## antifluorite Li$_{2}$Te
PBE+D3(BJ) results
V/N: 21.8 Å³/atom
experiment: volume = 22.93 Å³/atom (diffraction)

## ScNi [Pm-3m]
PET-OMAD-S (machine-learned potential) results
V/N: 15.2 Å³/atom
experiment: volume = 15.94 Å³/atom (diffraction)